{"compound": "Cd3SSe2", "space_group": "R3", "system": "ε_biax = +1% in the (0001) plane", "method": "DFT-PBEsol", "volume [Å³ per atom]": 27.3}
{"compound": "PbCsBrCl2", "space_group": "P4/mmm", "method": "DFT-r2SCAN", "volume [Å³ per atom]": 38.2}
{"compound": "ordered Cd0.2Zn0.8S", "space_group": "R3m", "system": "ε_biax = -2.4% in the (10-10) plane", "method": "MACE-MPA-0 (machine-learned potential)", "volume [Å³ per atom]": 20.8}
{"compound": "ordered GaSe0.5S0.5", "space_group": "P2_1/m", "method": "PBE+D3(BJ)", "volume [Å³ per atom]": 22.2}
{"compound": "NbTaRb2O6", "space_group": "Pmm2", "method": "DFT-PBEsol", "volume [Å³ per atom]": 13.3}
{"compound": "ZrHf2S5Se", "space_group": "P3m1", "system": "ε_biax = -0.75% in the (0001) plane", "method": "MACE-MPA-0+D3(BJ) (machine-learned potential)", "volume [Å³ per atom]": 21.9}
{"compound": "ordered In0.5Ga0.5N", "space_group": "Cm", "system": "uniaxial strain ε = +1.5% along [001]", "method": "GFN1-xTB (tight binding)", "volume [Å³ per atom]": 15.0}
{"compound": "Pb3ZrTi2O9", "space_group": "Cmmm", "system": "at 4 GPa", "method": "r²SCAN+rVV10", "volume [Å³ per atom]": 12.6}
{"compound": "ordered GaTe0.5S0.5", "space_group": "R-3m", "method": "DFT-PBE", "volume [Å³ per atom]": 22.0}
{"compound": "Si2GeSn", "space_group": "R3m", "system": "+0.8% uniaxial strain along [1-100]", "method": "DFT-PBEsol", "volume [Å³ per atom]": 24.3}
{"compound": "AgSeVO5", "space_group": "Pbcm", "system": "+1.5% biaxial strain in the (100) plane", "method": "MACE-MPA-0 (machine-learned potential)", "volume [Å³ per atom]": 14.5}
{"compound": "MoKCsF6", "space_group": "F-43m", "system": "uniaxial strain ε = +2.4% along [111]", "method": "DFT (LDA)", "volume [Å³ per atom]": 17.0}
{"compound": "CoRuSi4", "space_group": "P4/mmm", "system": "P = 8 GPa", "method": "DFT-PBE", "volume [Å³ per atom]": 13.3}
{"compound": "Mo3TiCN3", "space_group": "P3m1", "system": "ε_biax = -2.25% in the (11-20) plane", "method": "DFT-r2SCAN", "volume [Å³ per atom]": 9.8}
{"compound": "ordered GaAs0.75P0.25", "space_group": "Pmm2", "method": "DFT-r2SCAN", "volume [Å³ per atom]": 22.1}
{"compound": "WTiO4", "space_group": "Cmmm", "system": "-1% biaxial strain in the (010) plane", "method": "DFT-PBE", "volume [Å³ per atom]": 10.9}
{"compound": "CsCl-type CsBr", "space_group": "Pm-3m", "method": "DFT-PBE", "volume [Å³ per atom]": 41.3}
{"compound": "VYLi4O6", "space_group": "C2", "method": "DFT-PBEsol", "volume [Å³ per atom]": 9.4}
{"compound": "HgCdCl2Br2", "space_group": "P2_1/m", "system": "uniaxial strain ε = +1.6% along [010]", "method": "PET-OMat-S+D3(BJ) (machine-learned potential)", "remark": "doubtful: this method may have relaxed the cell to another structure than the given one", "volume [Å³ per atom]": 28.8}
{"compound": "Ba2NbSnO6", "space_group": "I4/m", "method": "WC", "volume [Å³ per atom]": 14.8}
{"compound": "ordered Hf0.75Zr0.25S2", "space_group": "Cmmm", "method": "DFT-PBEsol", "volume [Å³ per atom]": 19.3}
{"compound": "B2 CuZn", "method": "DFT (LDA)", "volume [Å³ per atom]": 11.8, "experiment": "volume 12.77 Å³/atom (diffraction)"}
{"compound": "CuFeCoAu", "space_group": "Pmm2", "system": "-1.6% biaxial strain in the (001) plane", "method": "EAM (force field)", "volume [Å³ per atom]": 12.7}
{"compound": "AlGaIn2N4", "space_group": "P3m1", "system": "P3m1 ordering, 10% unlike pairs", "method": "GFN1-xTB (tight binding)", "volume [Å³ per atom]": 15.0}